At the PET-OMAD-S+D3(BJ) (machine-learned potential) level, Cs2Ba2Cl3I3 (#47) shows an energy of formation of -2.1 eV per atom.
At the LDA level, rock-salt nickel monoxide (remark: not the ground state; doubtful) shows a volume of 8 Å³ per atom. Experiment gives NiO (Fm-3m) a volume of 9.11 Å³/atom (diffraction).
At the r²SCAN level, HfTiSi2 (#65) (remark: doubtful: it includes the strain energy of another functional's geometry) shows an energy of formation of -0.5 eV per atom.
At the PET-MAD-S 1.6+D3(BJ) (machine-learned potential) level, InGaAlP3 (P3m1) shows a bulk modulus of 76 GPa.
According to r²SCAN, Al4AsSb2P (Pm) has a density of 3.733 g/cm³, a mean distance to the nearest neighbour of 2.476 Å, a lattice constant a of 7.192 Å, a lattice constant b of 4.153 Å, a lattice constant c of 7.221 Å and a β of the conventional cell of 109.4 °.
According to PET-OMat-S (machine-learned potential), HgCdSTe (R3m) has a volume of 32 Å³ per atom.
According to r²SCAN, CaZnO2 (#156) (-4.5% biaxial strain in (11-20), no Poisson relaxation) has a mean electronic relative permittivity of 3.807 and a long-wavelength refractive index (mean over directions) of 1.951.
At the PBEsol level, TiAgCoAl (#47) (lattice parameters set to TiRhCoAl values) shows a net moment of 0.0 μB per atom.